| crystal | space group | case | method | result | experiment |
|---|---|---|---|---|---|
| BeV2O6 | C2 | - | r2SCAN meta-GGA | net magnetic moment 0.00 μB/atom | - |
| Hg2FeWO6 | C2/m | - | r2SCAN+U | formation energy -1.37 eV/atom | - |
| PbCdIn2Te4 | R3m | - | HSE06 hybrid DFT | calculated band gap 0.00 eV | - |
| Ti2CrSi6 | P2221 | non-spin-polarized | r2SCAN meta-GGA | calculated band gap 0.00 eV | - |
| Ta3Ir7Cu10 | P4/mmm | - | DFT (PBE) | formation energy -0.29 eV/atom | - |
| P4Se3S3Br6 | R3 | - | r2SCAN+D4 | density 2.93 g/cm³; energy above competing phases 23 meV/atom | - |
| CrOF | P21/c | - | r2SCAN+U | largest atomic moment 2.33 μB; magnetisation 0.00 T; lead of parallel spins over the best other order -20.4 meV per magnetic atom | - |
| PtGa2WO6 | Cmmm | - | r2SCAN meta-GGA | volume 10.3 Å³/atom | - |
| SrIrSn | P4/nmm | - | DFT (PBE) | volume 26.0 Å³/atom | - |
| Cs2CaBeF6 | Fm-3m | - | r2SCAN0 | calculated band gap 11.05 eV | - |
| Cs2Ag2TiS4 | P42/mcm | - | HSE06 hybrid DFT | calculated band gap 2.38 eV | band gap 2.44 eV (optical absorption) |
| Fe3CoB2 | Cmmm | - | r2SCAN meta-GGA | formation energy -0.23 eV/atom | - |
| YF3 | P63/mmc | - | r2SCAN meta-GGA | volume 11.5 Å³/atom | YF3 (Pnma): volume 11.96 Å³/atom (diffraction) |
| PdIrF6 | R-3 | - | r2SCAN meta-GGA | net magnetic moment 0.00 μB/atom | - |
| KAg2PS4 | I-42m | - | DFT (PBE) | volume 23.5 Å³/atom | volume 22.56 Å³/atom (diffraction) |
| V3Cr2B12 | R-3m | - | r2SCAN meta-GGA | volume 7.9 Å³/atom | - |